Computed values

[HSEsol] AlBN2 [P-6m2]: theoretical band gap = 3.53 eV
[HSE] WSeTe [P63mc], -1.5% biaxial strain in the (0001) plane: theoretical band gap = 1.14 eV
[LAK] VW2Si6 [Fmmm]: theoretical band gap = 0.00 eV
[GGA-PBE] InGaO3 [R32]: theoretical band gap = 1.67 eV [observed: InGaO3 (β-Ga2O3 type, C2/m): band gap 3.3 eV (approximate)]
[PBE+SOC] Y2AlAs3 [P-6m2]: theoretical band gap = 0.00 eV
[HSE] zirconium titanate (ZrTiO4) [I-4m2]: theoretical band gap = 3.75 eV [observed: ZrTiO4 (alloy, Pbcn): band gap 3.65 eV (diffuse reflectance at room temperature)]
[GFN1-xTB (tight binding)] GeSi5N8 [Pm]: theoretical band gap = 3.91 eV
[B3LYP+D3(BJ)-ATM] In3AlN4 [R-3m]: theoretical band gap = 2.25 eV
[HSE06@PBE] SnPtS4 [P2/m], -2% equibiaxial strain in (100): theoretical band gap = 1.54 eV
[rev-vdW-DF2] In2PI [P-6m2]: theoretical band gap = 0.76 eV
[HSE] Pb2TiSnO6 [Pmm2]: theoretical band gap = 3.40 eV
[rVV10] SbBN2 [Amm2], constrained to the AlBN2 lattice: theoretical band gap = 0.00 eV
[TPSS] rutile titanium(IV) oxide [P4_2/mnm], -0.75% equibiaxial strain in (100): theoretical band gap = 1.97 eV [observed: unstrained TiO2 (rutile, P42/mnm): band gap 3.02 eV (direct)]
[r²SCAN] Pb2Ge5Si5 [P3m1], -1.6% equibiaxial strain in (0001): theoretical band gap = 0.00 eV
[GGA-PBEsol] GaAlPAs [Pmm2], +0.5% biaxial strain in the (001) plane: theoretical band gap = 1.27 eV
[rev-vdW-DF2] PbSnO2Se [I4mm]: theoretical band gap = 0.00 eV
[HSE06@PBE] W2SSe3, ultrathin sheet, uniaxial strain of +3% in the sheet plane, transverse to the shortest primitive vector, no Poisson relaxation: theoretical band gap = 1.89 eV
[r²SCAN] WMoO6 [P4/mmm]: theoretical band gap = 0.17 eV
[GGA-PBE] Zr2SnPtSe8, ultrathin sheet, uniaxial strain of +0.8% parallel to the shortest primitive vector: theoretical band gap = 0.39 eV
[GGA-PBE] CdZnIn4O8 [F-43m]: theoretical band gap = 0.99 eV
[r²SCAN] RuRhAl2 [P2/m]: theoretical band gap = 0.00 eV
[PBE0@PBE] MgCd2ZnTe4 [Cm]: theoretical band gap = 2.42 eV
[MS2] GeBi2Sb2Se7 [P3m1]: theoretical band gap = 0.23 eV
[PBE0@PBE] Ga2TeSe [P6_3mc]: theoretical band gap = 1.50 eV [observed: GaTe0.5Se0.5 (alloy, monoclinic, C2/m): band gap 1.8 eV (nanostructure, photoluminescence)]